Computed values

Crystal; Space group; lab value; Functional; Bulk modulus [GPa]
K₆Si₂O₇; P2₁/c; -; DFT (r2SCAN); 46
BaAg₃Si; P4/nmm; -; DFT (r2SCAN); 62
beta-TaON; P21/c; -; DFT (r2SCAN); 292
pre-perovskite lead titanate; -; PbTiO3 (tetragonal perovskite, P4mm): bulk modulus 82.4 GPa (298 K, Birch-Murnaghan fit with K0' fixed at 4, high-pressure X-ray diffraction); DFT (r2SCAN); 68
ErFeRu; Imma; -; DFT (r2SCAN); 137
Ti₁₅IrSi₁₆; Cm; -; DFT (r2SCAN); 158
lead hafnate (PbHfO₃); R3̄; PbHfO3 (orthorhombic perovskite, Pbam): bulk modulus 142 GPa; r2SCAN+rVV10; 51
La₄Pd₃Sn; Pmm2; -; DFT (r2SCAN); 65
alpha-Cd3P2; P42/nmc; bulk modulus 64.7 GPa (powder, 295 K, synchrotron X-ray diffraction in a diamond-anvil cell); DFT (r2SCAN); 60
Tm3Mg3ZnGa2; P-62m; -; DFT (r2SCAN); 66
Ba2WO3F4; Cc; -; r2SCAN+rVV10; 71
CaRuPF; P4/nmm; -; DFT (r2SCAN); 99